Compound, Space group, System, experimental value, Functional, Remark, Result
C5H5ClIN, P21/m, -, -, r2SCAN+D3(BJ), -, calculated direct band gap 2.385 eV
C3H2F6O4S2, P21, -, -, r2SCAN+D3(BJ), -, calculated direct band gap 6.011 eV
Ba2ZnO3, Immm, +1% uniaxial strain along [100], -, MGGAC, -, calculated direct band gap 1.219 eV
In2Ga2SSe3, Pm, -3.6% biaxial strain in the (001) plane, -, vdW-DF-C09, -, calculated direct band gap 1.486 eV
InGeTe3, P-31m, -, -, N12-SX, -, calculated direct band gap 1.284 eV
CdZn5STe3Se2, Pm, on the lattice of MgZn5STe3Se2, -, M08-HX, -, calculated direct band gap 4.069 eV
SrCaSn2O6, P4/mmm, on the lattice of BaCaSn2O6, -, HSE, -, calculated direct band gap 3.103 eV
Zr3Pt2NiSi3, P3m1, on the lattice of Ti3Pt2NiSi3, -, TASK, -, calculated direct band gap 1.641 eV
tellurium dioxide, Ima2, +4.5% shear strain between [001] and [100], "unstrained TeO2 (alpha-TeO2 (paratellurite), P41212): smallest direct gap 3.79 eV (powder, diffuse reflectance spectroscopy)", MS-B86bl, -, calculated direct band gap 3.086 eV
PbSnMgTe3, Imm2, "+3% biaxial strain in the (100) plane, other dimensions held", -, HSE, -, "calculated direct band gap 1.334 eV; strain energy per atom 16.14 meV/atom; average in-plane normal stress (+ tensile, − compressive) 2.546 GPa"
NaPbCoH6, Cm, -, -, HSE, -, calculated direct band gap 3.124 eV
nitrosyl fluoride, P212121, -, -, HSE06+D3(BJ), doubtful: it relaxed to a cell whose proportions differ from the given one's by over 8%, calculated direct band gap 5.506 eV; shear modulus (VRH average) 1.87 GPa; Young's modulus E in the Hill approximation 4.91 GPa; Poisson's ratio from the Hill-averaged bulk and shear moduli 0.312